Calculated properties

At the r²SCANh level, Mg2SiO4 [P-3m1] (+1.2% uniaxial strain along [11-20]) shows a calculated smallest direct gap of 6.475 eV. When unstrained Mg2SiO4 (Pnma) is measured, the optical gap is 8.4 eV (optical absorption and reflectivity).
According to MS0, Al$_{5}$As$_{3}$Sb$_{2}$ [R3m] (using the Ga$_{5}$As$_{3}$Sb$_{2}$ cell parameters) has a calculated smallest direct gap of 1.324 eV.
According to hybrid DFT (HSE06), LiSe [Cmce] has a calculated smallest direct gap of 1.871 eV.
According to DFT-PBEsol, ferroselite (FeSe$_{2}$) (pressure: 2 GPa) has a calculated smallest direct gap of 0.919 eV.
At the MS-PBEl level, CdGaSbSe [R3m] (-3% (0001) biaxial strain, out-of-plane dimension fixed) shows a calculated smallest direct gap of 0.360 eV.
According to hybrid DFT (HSE06), Cd$_{2}$PbS$_{3}$ [Imm2] ([001] axis strained uniaxially by +3%) has a calculated smallest direct gap of 2.656 eV.
According to hybrid DFT (HSE06), AlGaN$_{2}$ [R3m] ([11$\bar{2}$0] axis strained uniaxially by +0.5%) has a calculated smallest direct gap of 3.983 eV.
At the HISS level, rock-salt CdS [Fm-3m] (+1% biaxial strain in the (110) plane) shows a calculated smallest direct gap of 3.336 eV, an energy relative to the unstrained cell of 1.832 meV/atom and a mean in-plane stress, positive in tension of 1.452 GPa. As measured, unstrained CdS (greenockite, P63mc) has a band gap of 2.4 eV.
At the B1WC level, MgSO4 [I-4] (+0.5% uniaxial strain along [001]) shows a calculated smallest direct gap of 7.439 eV, an energy relative to the unstrained cell of 0.033 meV/atom and a uniaxial stress, positive in tension of 0.082 GPa.
At the AM05 level, CaGeHfO$_{5}$ [C2/c] shows a calculated smallest direct gap of 3.958 eV.
At the sX-LDA level, bismuthinite (Bi$_{2}$S$_{3}$) [Pnma] shows a calculated smallest direct gap of 1.700 eV. In the lab, Bi2S3 (Pnma) shows a smallest direct gap of 1.7 eV (electrodeposited film).
According to HISS, CsScS2 [P63/mmc] (-1.5% uniaxial strain along [1-100]) has a calculated smallest direct gap of 3.982 eV, an energy relative to the unstrained cell of 1.483 meV/atom and a uniaxial stress, positive in tension of -1.238 GPa.
According to DSH, NiAs-type MgSe [P63/mmc] has a calculated smallest direct gap of 3.827 eV. Experimentally, MgSe (zincblende, F-43m) has a band gap of 4.0 eV.
According to HISS+SOC, Pb$_{3}$SeSnTe$_{3}$ [P4/mmm] has a calculated smallest direct gap of 0.427 eV.
According to DD-RSH-CAM, Cd3AsBr3 [Pm] has a calculated smallest direct gap of 2.320 eV.
According to DFT (LDA), Sc4Ga3N7 [R3m] (on the lattice of Sc4In3N7) has a calculated smallest direct gap of 1.131 eV.
At the r²SCAN+D3(BJ) level, C$_{7}$Si$_{4}$Ti$_{3}$ [R3m] (under biaxial strain of +1% in the (10$\bar{1}$0) plane) shows a calculated smallest direct gap of 1.442 eV.
According to DFT-PBEsol, Lu2BiSbO6 [R3] (-0.5% biaxial strain in the (0001) plane) has a calculated smallest direct gap of 3.058 eV.
At the hybrid DFT (HSE06) level, scheelite-type CaMoO4 [I41/a] shows a calculated smallest direct gap of 4.860 eV. In experiments on it, the band gap is 4.5 eV (tetragonal scheelite, single crystal, optical absorption).
At the hybrid DFT (HSE06) level, AlGaN$_{3}$Sc [I4mm] (under biaxial strain of +3% in the (110) plane) shows a calculated smallest direct gap of 2.033 eV, an energy relative to the unstrained cell of 20.26 meV/atom and a mean in-plane stress, positive in tension of 10.30 GPa.
According to HSE12, PbSe [P6$_{3}$/mmc] has a calculated smallest direct gap of 0.157 eV. As measured, PbSe (rocksalt, Fm-3m) has a smallest direct gap of 0.29 eV (300 K, direct).
At the M11 level, CuAu-type CuInS$_{2}$ shows a calculated smallest direct gap of 5.804 eV. In the lab, CuInS2 (chalcopyrite, I-42d) shows a band gap of 1.5 eV (298 K).
According to DFT (LDA), AsGaIn$_{3}$P$_{3}$ [Cm] has a calculated smallest direct gap of 0.145 eV.
According to HSEsol, vacancy-ordered double perovskite Rb2SeBr6 [Fm-3m] has a calculated smallest direct gap of 2.877 eV.